First-principles data

PBE0@PBE run on GeSiO4 (space group C2221) finished: theoretical Eg (direct) = 7.216 eV
DFT (r2SCAN) run on FeCo3 (space group P4/mmm, no. 123), point defect Co_Fe[0], 32-atom cell, Co-rich (remark: doubtful: it includes the strain energy of another functional's geometry) finished: E_form = -0.22 eV
DFT (PBEsol) run on BiAuO3 (space group Ama2, no. 40) finished: theoretical Eg (direct) = 1.122 eV
DFT (r2SCAN) run on K4ZnAs2 (space group R-3m, no. 166) finished: theoretical max. energy gap near EF = 1.126 eV, theoretical HOMO-LUMO energy gap ΔEHL = 1.126 eV
PW91 run on hexagonal lithium peroxide (space group P63/mmc, no. 194), (11-20) face, 7.9 Å film finished: CBM depth below vacuum = 2.79 eV
DFT (PBEsol) run on TiMoCN (space group P3m1, no. 156), point defect In_Mo, 1 in 9 finished: electronic DOS in a window of about ±0.4 eV centered on the Fermi energy = 0.511 states/eV per atom
HSE06@PBE run on NaSbTe2 (space group P3m1, no. 156) finished: theoretical Eg (direct) = 0.682 eV [experiment: NaSbTe2 (alloy, Fm-3m): band gap 0.47 eV]
DFT (PBEsol) run on SnSiGe2 (space group P3m1) finished: atomic volume = 24.9 Å³/atom
HSE06@PBE run on C (carbon) (space group R-3, no. 148), (10-11) face, 13.4 Å film, hydrogen-capped finished: theoretical VBM–CBM gap = 3.77 eV [experiment: bulk C (diamond, Fd-3m): band gap 5.4 eV (300 K)]
DFT (PBE) run on ordered Al0.75Ga0.25As (space group P-43m, no. 215) finished: mh* (harmonic average over directions) = 0.182 m_0
DFT (PBE) run on SnSb2Te4, 2D sheet finished: IP = 4.97 eV
DFT (LDA) run on ordered Zr0.5Ti0.5Ge (space group P-6m2, no. 187), (11-20) face, 4.0 Å film (remark: doubtful: it includes the strain energy of another functional's geometry) finished: surface energy γ = 2.00 J m⁻²
HSE06@PBE run on wurtzite silicon carbide, (10-10) face, 10.7 Å film, hydrogen-capped finished: IP = 5.53 eV
PET-OMAD-S (machine-learned potential) run on Ga6P3Sb2As (space group C2, no. 5), (100) face, 18.4 Å film finished: surface energy γ = 0.59 J m⁻²
GLLB-SC run on HfS3 (space group P21/m) finished: mh* (harmonic average over directions) = 0.712 m_0
DFT (PBE) run on Hf3GeO8 (space group C2/m, no. 12) finished: enthalpy of formation = -2.93 eV/atom
rev-vdW-DF2 run on Hf4CN3 (space group Cmmm, no. 65), point defect V_Hf[0] (next to 1 C and 5 N), 32-atom cell finished: electronic DOS in a window of about ±0.4 eV centered on the Fermi energy = 0.212 states/eV per atom
PET-MAD-S 1.6+D3(BJ) (machine-learned potential) run on TiSn4S10 (space group C2/m, no. 12), 2D sheet, 1 layer finished: enthalpy of formation = -0.71 eV/atom
hybrid DFT (HSE06) run on Ga4AlPAs4 (space group I-4m2, no. 119) finished: theoretical Eg (direct) = 1.860 eV
DFT (LDA) run on MnP-type platinum silicide, (010) face, 5.4 Å film finished: electronic DOS in a window of about ±0.2 eV centered on the Fermi energy = 0.406 states/eV per atom
PET-OMat-S (machine-learned potential) run on NiTeSe (space group P3m1), (11-20) surface, 3.7 Å film finished: surface energy γ = 0.35 J m⁻²
PBE0@PBE run on YNbO4 (yttrium niobate) (space group P2/c, no. 13) finished: theoretical Eg (direct) = 6.490 eV [experiment: YNbO4 (C2/c): band gap 4.1 eV]
DFT (r2SCAN) run on HfZr3O8 (space group Immm) finished: theoretical Eg (direct) = 4.199 eV
rev-vdW-DF2 run on Si5C3Ge2 (space group Cm, no. 8) finished: electronic DOS in a window of about ±0.4 eV centered on the Fermi energy = 0.110 states/eV per atom
MACE-MPA-0 (machine-learned potential) run on HfZr3C2Si2 (space group Pm) finished: elastic-constant Debye temperature TD = 450.3 K
optB86b-vdW run on Nb2STeSe2, 2D sheet finished: theoretical VBM–CBM gap = 0.00 eV
PW91 run on hafnon (hafnium orthosilicate), point defect Si_Hf[0], 36-atom cell, from the pure elements (remark: doubtful: it includes the strain energy of another functional's geometry) finished: E_form = 7.30 eV
DFT (PBE) run on ordered Sn0.5Si0.5O2 (space group Cmmm, no. 65), (010) face, 13.0 Å film finished: theoretical VBM–CBM gap = 1.40 eV
LAK run on MgO (space group Fm-3m), (110) surface, 7.4 Å film finished: CBM depth below vacuum = 2.52 eV [experiment: MgO (Fm-3m): electron affinity 1 eV]
DFT (r2SCAN) run on cubic niobium monocarbide, (001) face, 11.2 Å film finished: work function Φ = 3.60 eV [experiment: NbC (Fm-3m): work function 3.8 eV]
DFT (PBEsol) run on ordered Si0.5Ge0.5 (space group I-4m2, no. 119), (100) face, 7.8 Å film, hydrogen-capped finished: slab thickness between the outermost non-H nuclei = 5.898 Å, minimum pair distance r_min (H atoms omitted) = 2.349 Å
DFT (PBEsol) run on tr3-calcium disilicide, point defect V_Ca[0], under -1.2% of biaxial strain in the (0001) plane, 48-atom cell finished: mean radial displacement of the defect's first coordination shell (positive outward) = 0.006 Å, largest displacement of a host atom = 0.097 Å